According to r2SCAN, LaPdCd2 [Cmcm, #63] has an average volume per atom of 23.2 Å^3/atom.
At the r2SCAN level, KTlCdF4 [I4mm, #107] shows an average volume per atom of 18.4 Å^3/atom.
At the r2SCAN level, Y4RuPt3 [P4/mmm, #123] shows an average volume per atom of 20.7 Å^3/atom.
According to r2SCAN, CsOH·2H2O [Pca21, #29] has an average volume per atom of 11.2 Å^3/atom. Experiment gives it a volume of 11.31 Å³/atom (diffraction).
According to r2SCAN, Ag3Al4 [R3m, #160] has an average volume per atom of 16.4 Å^3/atom.
According to r2SCAN, Mg5Hf3 [P4/mmm, #123] has an average volume per atom of 22.4 Å^3/atom.
At the r2SCAN level, MnNi3Al4 [P4/mmm, #123] shows an average volume per atom of 12.2 Å^3/atom.
According to r2SCAN, WMoRh6 [P-6m2, #187] has an average volume per atom of 14.0 Å^3/atom.
At the r2SCAN level, Y5RuPd4 [P4/mmm, #123] shows an average volume per atom of 21.0 Å^3/atom.
According to r2SCAN+rVV10, C10H11F3O2S [P21, #4] has an average volume per atom of 9.6 Å^3/atom.
At the r2SCAN+U+rVV10 level, RbNaFe2I8 [P-3, #147] shows an average volume per atom of 40.4 Å^3/atom.
At the r2SCAN level, LiAc(CO3)2 [C2/c, #15] shows an average volume per atom of 12.0 Å^3/atom.
According to r2SCAN, Zn2RhF8 [C2/m, #12] has an average volume per atom of 12.0 Å^3/atom.
According to r2SCAN+U, Na2Fe(HPO3)2 [Pnma, #62] has an average volume per atom of 11.7 Å^3/atom. In the lab, Na2Fe(HPO3)2 (Pnma) shows a volume of 11.67 Å³/atom (diffraction).
According to r2SCAN, NiRuIr [Ama2, #40] has an average volume per atom of 12.8 Å^3/atom.
At the r2SCAN+U level, NiSnTaO6 [P42nm] shows an average volume per atom of 11.2 Å^3/atom.
At the r2SCAN+rVV10 level, La2YSe4 [Cmcm, #63] shows an average volume per atom of 28.9 Å^3/atom.
At the r2SCAN+U level, Sr2MnO3F [P4/nmm, #129] shows an average volume per atom of 13.8 Å^3/atom.
At the r2SCAN+rVV10 level, Ba2Ni [C2/m, #12] shows an average volume per atom of 43.4 Å^3/atom.
According to r2SCAN, Mg2NiZn [Imm2] has an average volume per atom of 15.6 Å^3/atom.
At the r2SCAN level, Ba8PdPt2Au [P2/m, #10] shows an average volume per atom of 45.3 Å^3/atom.
According to r2SCAN, MnPS3 [P21/c, #14] has an average volume per atom of 20.9 Å^3/atom.
At the r2SCAN level, Sc4Co3Au [P4/mmm, #123] shows an average volume per atom of 16.7 Å^3/atom.
At the r2SCAN level, HfRhPdGa [F-43m, #216] shows an average volume per atom of 15.8 Å^3/atom.